With DFT (LDA), we obtain for sphalerite-type CdSe a bulk modulus K of 59 GPa. Measurements on CdSe (P63mc) find a bulk modulus of 53.4 GPa.

With GFN1-xTB (tight binding), we obtain for TiC (P63/mmc) a volume of 11.6 Å^3/atom. As measured, TiC (Fm-3m) has a volume of 10.13 Å³/atom (diffraction).

With SevenNet-0+D3(BJ) (machine-learned potential), we obtain for BiAlO3 (I4/mcm) a volume of 10.7 Å^3/atom.

Calculations on CO2 (P3221) (external pressure of 5 GPa) with DFT-PBE (remark: doubtful) yield a directionally averaged hole effective mass (harmonic mean) of 1.767 m0.

Calculations on W2MoPd3Si3 (I4mm) with DFT-PBEsol yield a volume of 14.2 Å^3/atom.

Calculations on PtPdNi2Ge4 (Pm) (-1% (001) biaxial strain) with DFT (r2SCAN) yield a strain energy of 2.302 meV/atom and an average in-plane stress (tensile positive) of -2.365 GPa.

With CHGNet 0.3.0 (machine-learned potential), we obtain for HfZr3S8 (P1) (-2.4% uniaxial strain along [100]) a strain energy of 1.527 meV/atom and a uniaxial stress σ (positive in tension) of -0.912 GPa.

With DFT-PBE, we obtain for macedonite (PbTiO3) (-1.2% (001) biaxial strain) (remark: doubtful: it relaxed to a cell whose proportions differ from the given one's by over 8%) a theoretical smallest direct gap of 2.779 eV.

With DFT-PBEsol, we obtain for Fe2Co4TlGa (R-3m) (remark: doubtful) a near-Fermi-level density of states (DOS, window half-width ≈ 0.2 eV) of 0.370 states/eV per atom and a spin polarization ratio near the Fermi energy of 18.90 %.

Calculations on Tl2SnPbI6 (P4/m) with HSEsol yield a theoretical smallest direct gap of 1.583 eV.

Calculations on Cd4Te3Se (P-43m) (-1.5% (111) biaxial strain) with PW91 yield a theoretical E_gap of 0.63 eV.

Calculations on MgZnSe2 (P63mc) (+1.2% (0001) biaxial strain) with DFT (LDA) yield a lattice parameter a of 4.091 Å, a c-axis lattice parameter of 13.16 Å, a ρ of 4.311 g cm⁻³, a mean nearest-neighbour distance of 2.458 Å, a d_min(Se–first shell) of 2.420 Å and a first-shell Se bond distance (max.) of 2.557 Å.